Computed values

At the revPBE level, Al3 Cu2 (space group P-3m1) shows a density of states within about 0.2 eV of the Fermi level of 0.276 states/eV per atom.

According to PBE+D3(BJ), a two-dimensional structure of Janus PtSSe (space group P3m1) (3-layer-thick film) (remark: doubtful) has a density of states within about 0.2 eV of the Fermi level of 0.161 states/eV per atom.

At the WC level, a (10-10) surface slab of Au1 Ga1 Zn1 (≈12-Å-thick layer with the outermost Au substituted by Hg, indices in the ordered crystal's lattice basis) shows a density of states within about 0.2 eV of the Fermi level of 0.353 states/eV per atom.

At the r2SCAN level, the (111) Th3 Y1 surface (space group Pm-3m) (slab thickness = 11.5 Å) shows a density of states within about 0.2 eV of the Fermi level of 1.240 states/eV per atom.

At the r2SCAN level, the (100) Ba4 Sr1 surface (space group I4/m) (slab thickness = 16.2 Å) shows a density of states within about 0.2 eV of the Fermi level of 1.193 states/eV per atom.

At the PBE level, the (100) Co2 Ni1 Si6 surface (space group I4/mmm) (slab thickness = 3.8 Å) shows a density of states within about 0.2 eV of the Fermi level of 0.486 states/eV per atom.

At the PBEsol level, the (100) Al2 Sc1 Ta1 surface (space group Pmn21) (slab thickness = 5.7 Å) shows a density of states within about 0.2 eV of the Fermi level of 0.895 states/eV per atom.

At the PBE level, the (100) Pd1 Pt1 Si1 surface (space group I-4m2) (slab thickness = 8.2 Å) (remark: doubtful) shows a density of states within about 0.2 eV of the Fermi level of 0.428 states/eV per atom.

At the PBEsol level, the (010) surface of SnIn (space group C2/m) (11.8 Å film) (remark: doubtful) shows a density of states within about 0.2 eV of the Fermi level of 0.448 states/eV per atom.

At the PBEsol level, the (100) surface of D022 TaAl3 (space group I4/mmm) (9.7 Å film) shows a density of states within about 0.2 eV of the Fermi level of 0.445 states/eV per atom.

According to PBE, the (0001) rhombohedral Sb surface (space group R-3m) (slab thickness = 14.7 Å) has a density of states within about 0.2 eV of the Fermi level of 0.120 states/eV per atom.

According to WC, the (111) surface of Ru (space group Fm-3m) (15.4 Å film) has a density of states within about 0.2 eV of the Fermi level of 1.288 states/eV per atom.

At the vdW-DF-C09 level, a two-dimensional structure of S1 Se1 Ta1 (space group P63mc) (3-layer-thick film) shows a density of states within about 0.2 eV of the Fermi level of 0.809 states/eV per atom.

At the LDA level, a two-dimensional structure of Cl1 O1 Ti1 (space group Pmmn) (1-layer-thick film) shows a density of states within about 0.2 eV of the Fermi level of 0.515 states/eV per atom.

At the optB88-vdW level, C54 TiSi2 shows a density of states within about 0.2 eV of the Fermi level of 0.372 states/eV per atom.

According to PBEsol+D3, the (100) Be2 Ca1 Ge2 surface (space group P4/nmm) (slab thickness = 4.0 Å) has a density of states within about 0.2 eV of the Fermi level of 0.492 states/eV per atom.

According to PBE, the (11-20) Fe1 Pd1 surface (space group R-3m) (slab thickness = 8.2 Å) has a density of states within about 0.2 eV of the Fermi level of 0.872 states/eV per atom.

At the PBEsol level, a (10-11) surface slab of Ni3 S2 (slab thickness of about 8 Å) shows a density of states within about 0.2 eV of the Fermi level of 0.561 states/eV per atom.

According to PBE, the (11-20) Ir1 Ru1 surface (space group R-3m) (slab thickness = 9.4 Å) has a density of states within about 0.2 eV of the Fermi level of 1.201 states/eV per atom.

According to LDA, Ag3 Li1 (space group I4/mmm) has a density of states within about 0.2 eV of the Fermi level of 0.282 states/eV per atom and a mean Fermi velocity of 10.82 10⁵ m/s.

According to PBE, the (001) delta-TiN surface (slab thickness = 10.6 Å) has a density of states within about 0.2 eV of the Fermi level of 0.434 states/eV per atom.

According to PBE+D3(BJ), a two-dimensional structure of vulcanite (CuTe) (1-layer-thick film) has a density of states within about 0.2 eV of the Fermi level of 0.312 states/eV per atom.

At the LDA level, a (110) film of IrCoAl2 (about 8 Å thick) shows a density of states within about 0.2 eV of the Fermi level of 0.628 states/eV per atom.

At the PBE level, the (001) surface of MnP-type PdSi (space group Pnma) (9.3 Å film) shows a density of states within about 0.2 eV of the Fermi level of 0.465 states/eV per atom.

At the PBEsol level, the (11-20) C2 Si1 Ta1 surface (space group R3m) (slab thickness = 4.8 Å) shows a density of states within about 0.2 eV of the Fermi level of 0.285 states/eV per atom.

At the r²SCAN+rVV10 level, a two-dimensional structure of Mo1 Re1 Se4 (space group Cm) (1-layer-thick film) shows a density of states within about 0.2 eV of the Fermi level of 0.407 states/eV per atom.

At the PBEsol level, Al5 Co1 Ni1 (space group Cm) shows a density of states within about 0.2 eV of the Fermi level of 0.521 states/eV per atom.

At the LDA level, MnPSe3 (space group C2/m) (remark: not the ground state) shows a density of states within about 0.2 eV of the Fermi level of 0.293 states/eV per atom, a spin polarisation near the Fermi level of 27.17 % and a largest spin moment on one atom of 4.415 μB. When MnPSe3 (R-3) is measured, the ordered moment is 4.74 μB (for Mn, 4.2 K, neutron powder diffraction).

According to PBEsol, Bi1 Ce2 O2 (space group I4/mmm) (remark: doubtful) has a density of states within about 0.2 eV of the Fermi level of 1.995 states/eV per atom.

According to PBE, the (11-20) Ag1 Au2 surface (space group P-3m1) (slab thickness = 5.8 Å) (remark: doubtful) has a density of states within about 0.2 eV of the Fermi level of 0.409 states/eV per atom.

According to r²SCAN+rVV10, the (101) Ni1 Ru1 Si4 surface (space group P4/mmm) (slab thickness = 15.9 Å) (remark: doubtful: the cells may differ in a second way, such as a distortion that only some of them made, so their differences needn't come from the stated change) has a density of states within about 0.2 eV of the Fermi level of 0.272 states/eV per atom.

According to LDA, the (001) Co4 Cu1 surface (space group Immm) (slab thickness = 12.2 Å) has a density of states within about 0.2 eV of the Fermi level of 1.054 states/eV per atom, a spin polarisation near the Fermi level of -72.26 % and a largest spin moment on one atom of 1.789 μB.